Crystal	Symmetry	Case	Functional	Remark	Volume [Å³ per atom]	experiment
rhombohedral Na6CSe	R-3m	-	SevenNet-l3i5 (machine-learned potential)	doubtful: it relaxed to a cell whose proportions differ from the given one's by over 8%	28.6	-
cubic Pt4ZrY	F-43m	15 GPa	PET-OMat-S (machine-learned potential)	-	17.0	-
Ga5AlP6	Cm	-1% biaxial strain in the (001) plane	GFN1-xTB (tight binding)	-	22.0	-
orthorhombic GeTi3C3Sn	Pmmm	-	rSCAN	-	12.7	-
hexagonal CdMgC12	P6/mmm	-	PBEsol	-	11.9	-
Pd3Ni4Ge4Si	I4mm	-1% biaxial strain in the (001) plane	PBEsol	-	13.4	-
trigonal GaIn3Te2Se2	P3m1	biaxially strained by -2.4% in the (0001) plane	r²SCAN+rVV10	-	30.2	-
β-HgAg2I4	-	biaxially strained by +2.4% in the (001) plane	GFN1-xTB (tight binding)	-	38.1	unstrained HgAg2I4 (I-4): volume 36.01 Å³/atom (diffraction)
rhombohedral GaIn2B2P5	R3m	-	PBEsol	-	18.4	-
fcc Cu	-	-	PBEsol	-	11.3	volume 11.50 Å³/atom (diffraction)
monoclinic GaInSc2O6	Cm	+0.75% [010] uniaxial strain	PBE	-	12.6	-
rhombohedral Ag3AsO3	R3c	biaxially strained by -1% in the (0001) plane	SevenNet-0 (machine-learned potential)	-	14.4	-
LaScAl2O6	P4/mmm	at 5 GPa	PBE	-	10.1	-
rhombohedral Hg4SeTe3	R3m	biaxially strained by -1.5% in the (0001) plane	Stillinger-Weber (force field)	-	31.7	-
monoclinic PdPtSe2S2	P2_1	-	rev-vdW-DF2	-	21.0	-
trigonal Zn2MgO3	P3m1	biaxially strained by -4.5% in the (10-10) plane	rigid-ion Morse (force field)	-	11.3	-
orthorhombic ZrGe2SiO8	Imm2	4 GPa	r2SCAN	-	9.7	-
cubic FeAgK2F6	Fm-3m	+2% [111] uniaxial strain	PBE	not the ground state	16.7	-
m-Ni4B3	-	-	PBEsol	-	8.3	volume 8.52 Å³/atom (diffraction)
trigonal CoRu	P3m1	biaxially strained by -1% in the (0001) plane	PET-OMat-S (machine-learned potential)	-	12.2	-
monoclinic InPd2Sr2	C2/c	-	r2SCAN	-	25.8	volume 25.54 Å³/atom (diffraction)
YNi2Al3	P6/mmm	-	PET-OMat-S (machine-learned potential)	-	15.9	-
monoclinic HgZn3S2Se2	Cm	-	r2SCAN	-	22.6	-
trigonal AlGaIn6N8	P3m1	biaxially strained by -1.5% in the (0001) plane	MACE-MPA-0 (machine-learned potential)	-	14.4	-